First-principles data

Q: What does DFT-PBEsol give for In3KP2Te2 (#115)?
A: The density is 4.434 g/cm³, the mean distance to the nearest neighbour is 2.713 Å, the lattice constant a is 4.291 Å, the lattice constant c is 14.25 Å and the mean distance from the K site to its 4 nearest neighbours is 3.342 Å.

Task: estimate the rev-vdW-DF2 result for zinc tin nitride (#14).
Answer: energy relative to the R3m structure -34.98 meV/atom

Task: estimate the r²SCAN-L result for WCrB8 (#31) (at p = 8 GPa).
Answer: calculated band gap 0.00 eV

Q: What does DFT-r2SCAN give for ScY2LaP4 (#74) (-0.75% (001) biaxial strain)?
A: The lattice constant a is 8.019 Å, the lattice constant b is 11.33 Å, the lattice constant c is 8.119 Å, the density is 4.373 g/cm³, the mean distance to the nearest neighbour is 2.811 Å and the shortest distance from Sc to its first shell of neighbours is 2.833 Å.

Q: What does PET-OMat-S (machine-learned potential) give for a two-dimensional structure of Nb2S3Te (uniaxial ε = -0.8% along the shortest lattice translation)?
A: The energy relative to the unstrained cell is 0.335 meV/atom and the uniaxial stress, positive in tension is -0.389 N/m.

Task: estimate the DFT (LDA) result for PdNiK4Se4 (#12).
Answer: calculated band gap 0.34 eV

Task: estimate the DFT-PBEsol result for AgHf (#129) (+2.25% shear deformation between [100] and [001]).
Answer: density of states within about 0.2 eV of the Fermi level 0.523 states/eV per atom, mean Fermi velocity 4.971 10⁵ m/s, energy relative to the unstrained cell 2.555 meV/atom and shear stress 1.923 GPa

Q: What does rVV10 give for silicon ditelluride (#194)?
A: The volume is 28.0 Å³/atom.

Q: What does DFT-r2SCAN give for Mg5TeSe4 (#71)?
A: The hole mass (harmonic mean over directions) is 0.453 m_e, the shear modulus (Hill average) is 42.99 GPa, the Young's modulus (Hill average) is 104.9 GPa, the Poisson's ratio (Hill average) is 0.220 and the longitudinal speed of sound in a polycrystal is 5.251 km/s.

Q: What does DFT-HSE06 give for dimagnesium carbide (#225) (-1% uniaxial deformation along [111])?
A: The calculated band gap is 1.39 eV.

Task: estimate the GW (G₀W₀@HSE06) result for Al3B3N3SbP2 (#157) (+1.5% biaxial strain parallel to (0001), zero out-of-plane strain).
Answer: calculated smallest direct gap 1.702 eV and median energy of the optical transitions 6.891 eV

Task: estimate the rev-vdW-DF2 result for SnTiNbS6 (#156).
Answer: formation energy -1.02 eV/atom

Q: What does Stillinger-Weber (force field) give for Zn2Hg2CdTe5 (#160)?
A: The elastic constant C44 is 14.55 GPa, the Poisson's ratio (Hill average) is 0.333, the longitudinal speed of sound in a polycrystal is 3.239 km/s, the transverse speed of sound in a polycrystal is 1.622 km/s and the elastic Debye temperature is 171.6 K.

Q: What does DFT-r2SCAN give for Fe2Co2Cu5Au3 (Cm)?
A: The net magnetic moment is 0.83 μB/atom.

Q: What does DFT-r2SCAN give for Pd3Ni3Co2 (#10)?
A: The density of states within about 0.2 eV of the Fermi level is 0.968 states/eV per atom, the spin polarisation near the Fermi level is -73.23 % and the largest spin moment on one atom is 2.039 μB.

Task: estimate the evGW@r²SCAN result for cadmium metaborate (#87) (-3.6% uniaxial deformation along [001]).
Answer: calculated smallest direct gap 6.577 eV

Task: estimate the DFT-PBEsol result for HgNiPtTi (#119).
Answer: volume 14.9 Å³/atom

Experiment gives C4H6I2N2Zn (Cmcm) at ambient pressure a volume of 17.37 Å³/atom (220 K, diffraction).
Task: estimate the rVV10 result for C4H6I2N2Zn (#63) (at p = 4 GPa).
Answer: volume 13.7 Å³/atom

Q: What does LAK give for hexagonal Co2Ge (P63/mmc) (remark: doubtful: it includes the strain energy of another functional's geometry)?
A: The formation energy is 0.34 eV/atom.

Q: What does r²SCAN+rVV10 give for Cu3Nb2S8 (P-3m1)?
A: The net magnetic moment is 0.23 μB/atom.

Q: What does PET-OMAD-S (machine-learned potential) give for Au2Li2Mg6Ba (#38)?
A: The formation energy is -0.29 eV/atom.

Q: What does PET-OMat-S (machine-learned potential) give for InPt5Co4 (#123)?
A: The bulk modulus is 179 GPa.

Q: What does HSE12s give for Hg3Zn2CdSe3Te3 (Cm)?
A: The calculated smallest direct gap is 0.520 eV.

Task: estimate the r²SCAN+D3(BJ) result for Ni3GeS2 (#194).
Answer: density of states within about 0.4 eV of the Fermi level 0.725 states/eV per atom